Calculated properties

formula; symmetry; system; measured; method; volume [Å3/atom]
SnSi3; P-6m2, no. 187; uniaxial strain ∥ [0001]: -0.5%; -; mBEEF; 23.2
Hf3ZrCN3; Pmmm; -; -; DFT (r2SCAN); 11.9
Ag3PO4; P-3m1, no. 164; -; Ag3PO4 (P-43n): volume 13.68 Å³/atom (diffraction); hybrid DFT (HSE06); 14.5
BaCaBiSbO6; R3, no. 146; -; -; mBEEF; 15.1
Pd3Au; Cmmm, no. 65; -; -; optB88-vdW; 16.1
ScBiO4; Cmmm, no. 65; -; -; DFT (LDA); 12.7
Cr3Co4Ge2; P-3m1; -; -; PET-OMat-S (machine-learned potential); 11.9
Mg3CdS4; P-43m, no. 215; uniaxial strain ∥ [001]: -0.75%; -; PET-OMAD-S (machine-learned potential); 23.0
Sr2SiO4; I4/mmm, no. 139; -; -; rigid-ion Morse (force field); 12.5
In4PAsSb2; Cm, no. 8; -; -; r²SCAN+SOC; 31.0
Ba2WO5; Pnma, no. 62; uniaxial strain ∥ [001]: +1%; -; PET-MAD-S 1.6 (machine-learned potential); 15.4
Cu6AsN; Fm-3m; -; -; AM05; 17.8
ZnAl2Se4; I-42m, no. 121; -; ZnAl2Se4 (I-4): volume 23.58 Å³/atom (diffraction); DFT (r2SCAN); 24.0
Al2SnTe; I-42d; -; -; DFT (PBEsol); 30.0
MgTiIrAl; F-43m, no. 216; -; -; mBEEF; 14.8
LaYPtPd; F-43m, no. 216; -; -; DFT (PBEsol); 22.2